Computed values

Task: estimate the PBE+D3(BJ) result for a Va_S[0] center (site 5 of 6) in WMo2S6 (Cm) (27-atom simulation cell).
Answer: calculated widest gap near the Fermi level 0.379 eV and calculated gap between filled and empty levels 0.304 eV

Task: estimate the HSEsol result for WMoS3Se (P3m1).
Answer: calculated widest gap near the Fermi level 1.242 eV and calculated gap between filled and empty levels 1.242 eV

Q: What does r2SCAN give for AlPS4 (I-4)?
A: The calculated widest gap near the Fermi level is 2.785 eV and the calculated gap between filled and empty levels is 2.785 eV.

Task: estimate the HSE06 result for a Va_Zn[0] center (site 2 of 2) in MgZn2O3 (P3m1) (biaxially strained by +0.75% in the (0001) plane ({111} in cubic notation), cell of 24 atoms).
Answer: calculated widest gap near the Fermi level 1.848 eV, calculated gap between filled and empty levels 0.390 eV, net spin moment of the cell 2 μB and largest spin moment on one atom 0.517 μB
In the lab, MgZn2O3 (alloy, P63mc) shows a band gap of 3.99 eV (film, optical transmission).

Q: What does HSE06@PBE give for a neutral Zr-on-Hf antisite in Hf2ZrGeO8 (P2/m) (24-atom cell)?
A: The calculated widest gap near the Fermi level is 4.386 eV and the calculated gap between filled and empty levels is 4.386 eV.

Q: What does HSE06@PBE give for In2GaAlN4 (I-4) (under +1.5% of biaxial strain in the (001) plane)?
A: The calculated widest gap near the Fermi level is 1.902 eV and the calculated gap between filled and empty levels is 1.902 eV.

Task: estimate the HSEsol result for a Va_Ti[0] center (6-fold site) in BaSrTi2O6 (P4mm) (30-atom simulation cell).
Answer: calculated widest gap near the Fermi level 1.070 eV, calculated gap between filled and empty levels 0.000 eV, net spin moment of the cell 4 μB and largest spin moment on one atom 0.565 μB
As measured, Ba0.5Sr0.5TiO3 (alloy, Pm-3m) has an optical gap of 3.96 eV (film).

Q: What does mBJ give for FeSi-type RuSi (P213)?
A: The calculated widest gap near the Fermi level is 0.262 eV and the calculated gap between filled and empty levels is 0.262 eV.
In the lab, it shows a band gap of 0.31 eV (activated resistivity).